Simulation summary

hcp Tc (P63/mmc) / AM05 / lattice parameter along the a axis: 2.718 Å / lattice constant c: 4.354 Å [observed: a = 2.735, c = 4.388 Å (hcp)]
Ta3N5 (Cmcm) / rev-vdW-DF2 / V/N: 12.9 Å^3/atom [observed: volume 12.82 Å³/atom (diffraction)]
Tl2Hg3S4 (C2/c) / LAK / formation energy per atom: -0.26 eV/atom
C15 ZrFe2 / r²SCAN+rVV10 / elastic tensor component C33: 237 GPa / elastic tensor component C44: 97.5 GPa / elastic tensor component C66: 97.5 GPa
rock salt MgO / vdW-DF-cx / V/N: 9.5 Å^3/atom [observed: volume 9.34 Å³/atom (300 K, diffraction)]
LiH (Fm-3m) / vdW-DF2 / lattice parameter along the a axis: 4.033 Å [observed: a = 4.08 Å (NaCl type, 298 K)]
θ-Fe4Al13 (C2/m) / revPBE+D3 / net magnetic moment μ: 0.00 μB per atom
Li2Mo2O5(SeO3)2 (Pmn21) / HSE06+D3 / calculated E_gap: 3.79 eV